Within r²SCAN, the (11-20) facet of molybdenum mononitride [P63/mmc] (film 4.2 angstroms in thickness) is found to have a vacuum work function of 4.0 eV. Experiment gives MoN (phase not stated) a work function of 5.33 eV (capacitor top electrode material).
Within PET-OMAD-S (machine-learned potential), ordered Zr0.5Ti0.5Si [Pmn21] is found to have a bulk modulus of 142 GPa.
Within PET-OMAD-S (machine-learned potential), the (110) facet of ZrPtSi [F-43m] (film 10.8 angstroms in thickness) is found to have a specific surface energy of 2.1 J m-2.
Within SevenNet-l3i5 (machine-learned potential), ordered In0.2Ga0.4Al0.4Sb0.8As0.2 [Cm] is found to have a bulk modulus of 42 GPa.
Within PBEsol, ScInO3 [R32] is found to have an E_form of -2.6 eV/atom.
Within HSE06, CdZn5S3Te3 [P3m1] is found to have a computed largest gap near E_F of 0.691 eV and a computed energy gap between occupied and unoccupied states of 0.691 eV.
Within HSE06@PBE, the (11-20) surface of Pb2SeTe [R-3m] (9.0 Å film) is found to have a computed minimum vertical band gap of 1.518 eV. Measurements on bulk PbSe0.5Te0.5 (alloy, Fm-3m) find a band gap of 0.3 eV (300 K, optical gap).
Within PBE, the neutral oxygen vacancy (V_O) (site 2 of 3) in Mg4MnO5 [R-3m] (supercell size: 40 atoms) (remark: doubtful: the moment doesn't fit the electron count, so bands are partly filled on this k-mesh) is found to have a net spin magnetic moment per cell of 18.87 μ_B and a highest spin magnetic moment among all atomic sites of 4.396 μ_B.
The (010) facet of Fe2Co [Fmmm] (film 7.9 angstroms in thickness) was studied in PBEsol, where its mean nearest-neighbour distance equals 2.386 angstrom, its z_max − z_min of the slab's atomic positions equals 5.982 angstrom and its shortest interatomic distance equals 2.337 angstrom.
Within PBE, the (100) facet of NbMo [Cmmm] (film 8.1 angstroms in thickness) is found to have a specific surface energy of 3.0 J m-2.
Sb4Se3Te3 [C2/m] was studied in HSEsol (remark: doubtful: the step to a band edge, which was taken from another method's bands, may not hold here), where its computed bandgap energy equals 0.0 eV. In the lab, Sb2Se1.5Te1.5 (alloy) shows an optical gap of 0.09 eV (optical properties).
Within PET-OMAD-S (machine-learned potential), ordered Al0.5Ga0.5P0.25Sb0.75 [Amm2] is found to have a bulk modulus of 56 GPa.